CuLa₃SiS₇ (space group P6₃), Te_S center (site 2 of 3), 1/14 substitution by HSE => calculated widest gap near the Fermi level 2.511 eV, calculated gap between filled and empty levels 2.511 eV
Mg2Sn2GeO8 (space group C2/m) by PBE0 => calculated widest gap near the Fermi level 4.858 eV, calculated gap between filled and empty levels 4.858 eV
sodium lithium hafnium oxide (Na₂Li₂HfO₄) (space group C2/m) by HSE => calculated widest gap near the Fermi level 4.921 eV, calculated gap between filled and empty levels 4.921 eV
MgCdTe2 (space group Pmc21), Se substituting for Te (site 1 of 2), 6.25% Se by SOGGA11-X => calculated widest gap near the Fermi level 3.986 eV, calculated gap between filled and empty levels 3.986 eV
kesterite Cu2ZnSnSe4 (space group I-4), Mg substituting for Sn, 1 in 5 by r2SCAN+D3(BJ)-ATM => calculated widest gap near the Fermi level 0.256 eV, calculated gap between filled and empty levels 0.000 eV [measured: undoped Cu2ZnSnSe4 (I-4): band gap 1.05 eV (single crystal, electrolyte electroreflectance)]
strontium hafnium oxide (space group Cmcm), Rb_Sr center (4-fold site), 1/8 substitution by HSE => calculated widest gap near the Fermi level 5.663 eV, calculated gap between filled and empty levels 0.000 eV [measured: undoped SrHfO3 (cubic perovskite, Pm-3m): band gap 6.1 eV]
sodium lutetium palladium oxide (NaLuPd₆O₈) (space group Pm3̄), neutral V_O center, supercell size: 32 atoms by HSE => calculated widest gap near the Fermi level 0.535 eV, calculated gap between filled and empty levels 0.535 eV
ditantalum pentoxide (space group Cmmm), Sn_Ta center, dopant: Sn, 25% by HSE => calculated widest gap near the Fermi level 2.022 eV, calculated gap between filled and empty levels 1.896 eV, net spin moment of the cell 1 μB, largest spin moment on one atom 0.756 μB [measured: undoped Ta2O5 (phase not stated): band gap 4.2 eV (300 K)]
RuP3 (space group P-1) by HSE => calculated widest gap near the Fermi level 1.924 eV, calculated gap between filled and empty levels 1.924 eV
wolframite-type gallium orthotantalate (space group P2/c), P_O center (next to 1 Ga and 2 Ta), 1/16 substitution by HSE => calculated widest gap near the Fermi level 1.567 eV, calculated gap between filled and empty levels 1.098 eV, net spin moment of the cell 1 μB, largest spin moment on one atom 0.168 μB [measured: undoped GaTaO4 (P2/c): band gap 4.61 eV (powder, diffuse reflectance)]
Al₃In₂PAs₄ (space group I4̄m2), neutral In_Al center (next to 4 As), supercell size: 30 atoms by r2SCAN+D3(BJ)-ATM => calculated widest gap near the Fermi level 1.383 eV, calculated gap between filled and empty levels 1.383 eV
AuRb₄I₂Cl (space group P2/m), Se_Cl center, 1/4 substitution by revM11 (remark: doubtful) => calculated widest gap near the Fermi level 6.491 eV